ScGeSbTe4 [No. 160], Ge-site In, 1 out of 4; LDA (remark: doubtful: it includes the strain energy of another functional's geometry); substitution energy: -0.46 eV
rutile RuO2, O-site P, 1 out of 16; r2SCAN; density of electronic states g(E) within roughly 0.4 eV on either side of the Fermi level: 0.592 states/eV per atom
HfZrS4 [No. 10], 2D sheet, 3-layer-thick film; PBE+D3(BJ); average nearest-neighbor distance: 2.545 Å; out-of-plane distance between the outermost atoms: 14.43 Å; mean spacing of neighbouring layers: 5.752 Å
Ir4In5Ga3 [No. 215], neutral H in an interstitial position, cell size N_atoms = 48; r2SCAN; density of electronic states g(E) within roughly 0.4 eV on either side of the Fermi level: 0.443 states/eV per atom
Sc3GaAlN5 [I4mm]; PBEsol; V/N: 10.4 Å³/atom
ZnGeN2 [No. 160]; SevenNet-l3i5 (machine-learned potential); GH: 72.85 GPa; isotropic Young's modulus in the Voigt–Reuss–Hill (VRH) scheme: 189.3 GPa; c11: 281.9 GPa; c12: 125.2 GPa; c13: 76.31 GPa; c33: 295.2 GPa
Fe(001) surface [No. 225], 3.4 Å slab; MEAM (force field); surface energy per unit area: 2.33 J/m^2 [experiment: Fe (α (bcc), Im-3m): mean surface energy 2.2 J/m²]
YGa2AlN4 [No. 6]; PBE (remark: doubtful); hole effective mass (harmonic mean over directions): 2.886 m0
AlB2N2P [No. 8], neutral missing N atom (next to 2 B), supercell size: 36 atoms, reference: pure elements; MACE-MPA-0+D3(BJ) (machine-learned potential); E_f: 3.11 eV
Ta10NbV [C2/m]; PET-OMAD-S (machine-learned potential); V/N: 17.3 Å³/atom
3R-NbS2, 2D sheet, layer number N = 1; rVV10; cleavage energy Ecl: 0.46 J/m^2
rhombohedral GeSe, 2D sheet, 2-layer-thick film; HSE06@PBE (remark: doubtful); ionization energy: 5.76 eV [experiment: GeSe (orthorhombic (GeS-type, Pnma)): ionisation energy 5.47 eV (photoemission)]
InGaSeTe [No. 160]; PET-OMat-S+D3(BJ) (machine-learned potential); V/N: 29.4 Å³/atom
Nb4CN [No. 11]; r2SCAN; average distance between Nb and its 3 nearest neighbours: 2.183 Å
In3PAs2(100) surface [No. 5], 6.3 Å slab; LDA; computed minimum direct energy gap: 0.282 eV [experiment: bulk In3PAs2 (alloy, F-43m): band gap 0.7 eV (0 K, transmission edge and photoluminescence)]
cubic HgTe(110) surface [No. 216], 13.8 Å slab; PBEsol; computed minimum direct energy gap: 0.268 eV [experiment: bulk HgTe (F-43m): band gap 0.0 eV (300 K)]